RbK2I3 (P-3m1) by r2SCAN (remark: without LO-TO splitting) -> highest optical phonon frequency at Γ 128 1/cm
Hf₄CO₃ (Pm-3m) by SevenNet-l3i5 (machine-learned potential) -> lowest optical phonon frequency at Γ (imaginary shown as negative) -110.5 1/cm
Ba₂FeSbO₆ (Fm-3m) by r²SCAN-L (remark: not the ground state) -> total magnetic moment per atom 0.50 μB/atom
Co₃Ge (Pm-3m) by HSE12s -> mean density of states in a window of roughly ±0.2 eV centred on EF 0.216 states/eV per atom, spin polarisation near the Fermi level 25.55 %, maximum site-projected spin moment 1.812 μB
BeH2 (I-42d) by optB86b-vdW -> V/N 8.0 A^3/atom; vs measured: BeH2 (Ibam): volume 8.09 Å³/atom (diffraction)
RbPbSbBr₂Cl₄ (C2) by DD-r²SCANH -> calculated energy band gap 4.88 eV
Rb₅TlC₂O₆F₂ (Pm) by SevenNet-l3i5 (machine-learned potential) -> V/N 20.1 A^3/atom
tI16-B₂CO, 5 GPa by DD-RSH-CAM -> calculated lowest direct bandgap 5.827 eV